Si7C in Amm2, neutral Si vacancy (site 2 of 5), 32-atom cell | PBE | density of states within about 0.4 eV of the Fermi energy 0.171 states/eV per atom
sodium peroxide (NaO) in P6̄2m, no. 189 | r2SCAN | volume per atom 12 Å³ per atom [observed: volume 12.48 Å³/atom (diffraction)]
tungsten digermanide (WGe₂) in I4/mmm, no. 139, neutral Ge vacancy, 27-atom cell | PBEsol | density of states within about 0.4 eV of the Fermi energy 0.370 states/eV per atom
PbMgSeTe in R3m, no. 160, neutral Se vacancy, 28-atom cell | r2SCAN | maximum host-atom displacement Δr_max 0.403 angstrom
hafnium tungsten nitride HfWN₂ in P6̄m2, no. 187 | LDA | c13 177.7 GPa | c33 679.4 GPa | c44 210.6 GPa | ν_VRH 0.236 | longitudinal wave velocity of the polycrystalline aggregate 6.404 km s⁻¹ | transverse sound velocity vt of the polycrystalline aggregate 3.766 km s⁻¹
paratellurite (tellurium dioxide), substitutional P on the O site, 1 in 16 | PBEsol | total magnetization of the cell 1 Bohr magnetons | maximum site-projected spin moment 0.258 Bohr magnetons
LiHg3, (0001) film, about 7 Å thick, with Cu for the outermost Hg | r2SCAN | workfunction 3.7 eV
BeZn2SSe2 in P3m1, (11-20) surface, 3.8 Å film | HSE06 | CBM depth below vacuum 2.6 eV
monoclinic indium tantalate | optB88-vdW | ΔEf -2.6 eV per atom
intermetallic Th₂Ag, slab model of the (101) surface, about 9 Å thick | r2SCAN | density of states within about 0.2 eV of the Fermi energy 1.222 states/eV per atom
rhombohedral bismuth(III) selenide, substitutional Cl on the Se site (3-fold site), under -1% of biaxial strain in the (0001) plane, 4.76% Cl | PBE+D3(BJ) | lattice constant a 4.104 angstrom | lattice parameter c 28.77 angstrom | average bond length at the dopant site (3 nearest neighbors) 2.928 angstrom | change in average atomic volume 0.524 %
Si₃H, nanosheet, with F for the outermost H | PBEsol | E_vac − E_VBM 6.5 eV
CuPt-ordered Ga2PAs in R3m, (11-20) surface, 7.8 Å film | HSE06@PBE | calculated band gap 1.7 eV [observed: bulk Ga2PAs (alloy, F-43m): band gap 2.0 eV (300 K)]
GeSi₂C₂Sn in P3m1, no. 156, (112̄0) surface plane, 5.2 Å film | PBEsol (remark: doubtful: the gap is so narrow that the bands may be crossed or inverted) | calculated band gap 0.1 eV
titanium tantalum niobium carbide TiTaNbC₃ in Imm2, no. 44, neutral Nb-on-Ti antisite defect, 30-atom cell, from the pure elements | PBE (remark: doubtful: it includes the strain energy of another functional's geometry) | defect formation enthalpy ΔHf 1.0 eV
Na3LiF4 in Pm-3m | PBE | highest Γ-point phonon frequency of the simulation cell 322.4 1/cm
WC-type NbN in P-6m2, (11-20) surface, 7.3 Å film | PBE | density of states within about 0.2 eV of the Fermi energy 0.560 states/eV per atom
AlB2-type chromium diboride, (112̄0) surface plane, 7.4 Å film | r2SCAN | magnetization M 0.4 μB per atom
GeSc₂Se₂Te₂ in Imm2, no. 44, (1 0 0) surface plane, 5.7 Å film | PBE | nearest-neighbor distance averaged over all atoms 2.632 angstrom | film thickness (nucleus to nucleus) 4.106 angstrom | shortest interatomic distance 2.536 angstrom
In₄PN₃ in P4̄3m, no. 215 | MACE-MPA-0 (machine-learned potential) | volume per atom 18 Å³ per atom
sodium cobalt tin oxide Na₂CoSnO₄ in C2/m, no. 12, neutral O vacancy (next to 2 Co, 3 Na and 1 Sn), 32-atom cell, from the pure elements | PBE | defect formation enthalpy ΔHf 3.8 eV
α-calcium, (1 1 0) surface plane, 5.8 Å film | PBE | workfunction 2.8 eV [observed: Ca (Fm-3m): work function 2.87 eV]
indium gallium aluminum phosphide InGaAlP₃ in P3m1, no. 156, under +1% of biaxial strain in the (0001) plane (on the ordered crystal's own axes) | PBEsol | lattice constant a 3.995 angstrom | lattice parameter c 9.648 angstrom
iron bismuth iodide FeBiI in Pmn2₁, no. 31 | PBE | density of states within about 0.2 eV of the Fermi energy 1.042 states/eV per atom | spin polarization near the Fermi level -46.69 % | maximum site-projected spin moment 2.442 Bohr magnetons
2H-LaBr2 in P63/mmc | r2SCAN+D3(BJ) | density of states within about 0.2 eV of the Fermi energy 1.443 states/eV per atom
SnGeSi₆ in P4̄2m, no. 111, substitutional Ga on the Sn site, 1 in 4 | PBEsol | calculated ε(lowest unoccupied) − ε(highest occupied) 0.000 eV
zinc blende boron arsenide | PBE | lattice constant a 4.816 angstrom | density ρ 5.096 g cm⁻³ | nearest-neighbor distance averaged over all atoms 2.086 angstrom | shortest interatomic distance 2.086 angstrom [observed: a = 4.78 Å (zincblende, 298 K), density 5.22 g/cm³ (zincblende, 300 K)]
hafnium zirconium oxide HfZr₃O₈ in Pmm2, no. 25, substitutional Bi on the Zr site (site 2 of 2), 1 in 6 | PBEsol | total magnetization of the cell 0.971 Bohr magnetons | maximum site-projected spin moment 0.173 Bohr magnetons
intermetallic TaRe₂ in I4/mmm, no. 139, (1 1 0) surface plane, 4.5 Å film | PBE | workfunction 4.7 eV
hcp gold in P6₃/mmc, no. 194, (0001) surface plane, 7.3 Å film | PBEsol | nearest-neighbor distance averaged over all atoms 2.877 angstrom | film thickness (nucleus to nucleus) 4.817 angstrom | shortest interatomic distance 2.877 angstrom
GeSiO₄ in P4̄2₁m, no. 113, neutral Si vacancy, 24-atom cell | RPBE (remark: doubtful: the moment doesn't fit the electron count, so bands are partly filled on this k-mesh) | total magnetization of the cell 3.656 Bohr magnetons | maximum site-projected spin moment 0.362 Bohr magnetons
Janus SnSSe in P3m1, As substituting for Se, 16.7% As | HSE06 | calculated maximum gap around the Fermi energy 0.717 eV | calculated ε(lowest unoccupied) − ε(highest occupied) 0.000 eV [observed: SnSSe (alloy, P-3m1): band gap 1.59 eV (nanostructure, diffuse reflectance)]